DFT results

| Crystal | Symmetry | System | Theory | Result | experiment |
|---|---|---|---|---|---|
| MnFePt6 | P4/mmm | - | DFT-PBE | a 3.916 Å; unit cell dimension c 7.847 Å; mass density 17.68 g/cm³; average nearest-neighbor distance 2.759 Å; shortest bond length from Pt to its first coordination sphere 2.755 Å; largest Pt–ligand distance in the first coordination shell 2.788 Å | - |
| LiNbS3 | R-3 | +0.75% uniaxial strain along [1-100] | DFT-PBEsol | a 6.176 Å; unit cell dimension c 17.30 Å; mass density 3.435 g/cm³; average nearest-neighbor distance 2.368 Å; shortest bond length from S to its first coordination sphere 2.331 Å; largest S–ligand distance in the first coordination shell 2.604 Å | - |
| TiPt$_2$CoSi$_4$ | Pm | uniaxial [010] strain of +1.5% | DFT-PBE | a 5.432 Å; b-axis length 3.543 Å; unit cell dimension c 6.121 Å; mass density 8.588 g/cm³; average nearest-neighbor distance 2.408 Å; shortest bond length from Co to its first coordination sphere 2.331 Å | - |
| Ag$_2$Ga$_2$SeS$_3$ | P1 | - | DFT-PBEsol | a 6.740 Å; b-axis length 6.800 Å; unit cell dimension c 7.931 Å; mass density 5.067 g/cm³; average nearest-neighbor distance 2.333 Å; shortest bond length from Ga to its first coordination sphere 2.173 Å | - |
| AlB$_5$N$_6$ | P31m | - | DFT-PBE | a 4.615 Å; unit cell dimension c 4.328 Å; mass density 3.434 g/cm³; average nearest-neighbor distance 1.596 Å | - |
| K2ZnZrO4 | F-43m | - | DFT-PBE | a 8.953 Å; mass density 2.766 g/cm³; average nearest-neighbor distance 2.377 Å; shortest bond length from O to its first coordination sphere 1.929 Å; largest O–ligand distance in the first coordination shell 1.948 Å | - |
| SrCd$_2$As$_2$ | P$\bar{3}$m1 | - | DFT-PBEsol | a 4.441 Å; unit cell dimension c 7.337 Å; mass density 6.125 g/cm³; average nearest-neighbor distance 2.797 Å; shortest bond length from As to its first coordination sphere 2.710 Å; largest As–ligand distance in the first coordination shell 3.146 Å | a = 4.46, c = 7.42 Å |
| quartz-type BPO$_4$ | - | - | DFT-PBEsol | a 4.493 Å; unit cell dimension c 9.972 Å; mass density 3.022 g/cm³; average nearest-neighbor distance 1.476 Å; shortest bond length from B to its first coordination sphere 1.463 Å; largest B–ligand distance in the first coordination shell 1.468 Å | a = 4.47, c = 9.93 Å (low-quartz, prepared under high pressure), density = 3.05 g/cm³ (quartz type, sink-float) |
| Rb$_2$K$_3$Cl$_5$ | C2/m | biaxial ε$_∥$ = -2%, (001) plane | DFT-PBEsol | a 15.77 Å; b-axis length 5.236 Å; unit cell dimension c 6.742 Å; mass density 2.887 g/cm³; average nearest-neighbor distance 3.195 Å; shortest bond length from Rb to its first coordination sphere 3.251 Å | - |
| ZnCu$_2$SnO$_4$ | P4mm | at 6 gigapascals | rev-vdW-DF2 | a 3.814 Å; unit cell dimension c 6.624 Å; mass density 6.465 g/cm³; average nearest-neighbor distance 1.988 Å; shortest bond length from Cu to its first coordination sphere 1.928 Å; largest Cu–ligand distance in the first coordination shell 1.935 Å | - |
| Sr$_2$ZrSnO$_6$ | Amm2 | at 2 gigapascals | DFT-PBEsol | a 8.122 Å; b-axis length 5.790 Å; unit cell dimension c 5.791 Å; mass density 5.868 g/cm³; average nearest-neighbor distance 2.191 Å; ⟨d$_{NN}$⟩ (Sn site, 4-fold coordination) 2.027 Å | - |
| 21R-SiC | - | uniaxial [0001] strain of +1% | DFT-PBEsol | a 3.078 Å; unit cell dimension c 53.42 Å; mass density 3.190 g/cm³; average nearest-neighbor distance 1.889 Å; shortest bond length from Si to its first coordination sphere 1.888 Å; largest Si–ligand distance in the first coordination shell 1.908 Å | unstrained SiC (21R, R3m): a = 3.073, c = 52.78 Å (300 K); unstrained SiC (trigonal): density = 3217 kg/m³ (293 K) |
| SnSi$_2$CGe$_2$ | P3m1 | - | DFT-PBE | a 3.789 Å; unit cell dimension c 9.653 Å; mass density 4.595 g/cm³; average nearest-neighbor distance 2.230 Å | - |
| SrPbTi$_2$O$_6$ | Pmm2 | biaxial ε$_∥$ = -1.5%, (010) plane | DFT-PBEsol | a 3.834 Å; b-axis length 7.874 Å; unit cell dimension c 3.937 Å; mass density 6.798 g/cm³; average nearest-neighbor distance 2.033 Å; shortest bond length from Sr to its first coordination sphere 2.650 Å | - |
| KAg$_2$AsO$_4$ | I$\bar{4}$2m | - | DFT-PBE | a 5.991 Å; unit cell dimension c 7.210 Å; mass density 5.054 g/cm³; average nearest-neighbor distance 2.051 Å; shortest bond length from O to its first coordination sphere 1.738 Å; largest O–ligand distance in the first coordination shell 1.738 Å | a = 5.903, c = 7.082 Å (293 K, diffraction) |
| orthorhombic CsPbBr$_3$ | Pnma | - | DFT-r2SCAN | a 9.847 Å; b-axis length 4.610 Å; unit cell dimension c 16.95 Å; mass density 5.007 g/cm³; average nearest-neighbor distance 3.117 Å; shortest bond length from Pb to its first coordination sphere 2.867 Å | a = 5.874 Å (perovskite, on the paper's own axes), density = 4.87 g/cm³ (orthorhombic, 300 K) |